First-principles data

crystal	space group	measured	theory	remark	calculated electronic band gap [eV]
GaTb3S2	C2/m	-	HSE06	4f levels left out	0.00
AlCuSeS	Cc	-	DD-r2SCANH with spin-orbit coupling	-	2.99
Ca2MgO3	P-3m1	-	QSGW	-	8.29
SnGd3	Pm-3m	-	r2SCAN	-	0.00
InBiBa2S5	Cmc21	band gap = 1.55 eV	DD-r2SCANH with spin-orbit coupling	-	2.45
CdCu2GeTe2S2	C2	-	HSE06	-	1.05
silver bismuth telluride	R-3m	AgBiTe2 (rocksalt (B1), Fm-3m): band gap = 0.3 eV	r2SCANh	-	0.47
alpha-sodium metavanadate	-	band gap = 3.1 eV (powder, 295 K, diffuse reflectance)	HSE06	-	4.87
GaSr2GeP	P21/m	-	HSE06	-	0.44
MgHgSi2P4	I-4	-	r2SCAN	-	1.80
Ag8Hf4AsO32P7	P1	-	r2SCANh	-	3.20
Nb4Tl4O13	R3m	-	r2SCAN+rVV10	-	0.00
Ti3Mg	Pm-3m	-	r2SCAN	-	0.00
CuHf4N2	P63/mmc	-	HSE06	-	0.00
InCdSbTe	R3m	-	DD-RSH-CAM with spin-orbit coupling	-	0.73
rock-salt cadmium telluride	-	CdTe (F-43m): band gap = 1.56 eV (0 K)	HSE06	-	0.00
AgGaV2O7	P-1	-	r2SCAN+U	-	2.19
molybdenum tetraboride	Immm	-	r2SCAN+rVV10	-	0.00
monoclinic InVO4	C2/m	-	r2SCAN	-	3.35
Zr3MgBa2O9	P4/mmm	-	HSE06	-	3.93
face-centered cubic rhodium metal	-	band gap = 0 eV (a metal, no gap)	r2SCAN+rVV10	-	0.00
Y5P4S	I4/mmm	-	r2SCAN+rVV10	-	0.00
BiAg16Y15Se32	P1	-	HSE06	-	2.11
Ba3SbBO3	P63/mmc	-	HSE06	-	2.35
VNb15Mg32O72	P3	-	HSE06	-	4.29
TlKCO3	P-3m1	-	HSE06	-	3.20
YInTe3	Ama2	-	an optimally tuned hybrid with spin-orbit coupling	-	1.59
Zn8Ta7SbO28	Cm	-	r2SCANh	-	4.52
Sc4CS2	R-3m	-	r2SCAN+rVV10	-	0.00
Ag2GeSeS2	Cmc21	-	r2SCANh	-	1.47
AlZn3Pt4	I4/mmm	-	r2SCAN+rVV10	-	0.00
ReSi2	I4/mmm	ReSi2 (phase not stated): band gap = 0.13 eV (thermal gap extrapolated to 0 K, from data above 500 K, resistivity vs temperature)	r2SCAN+rVV10	-	0.00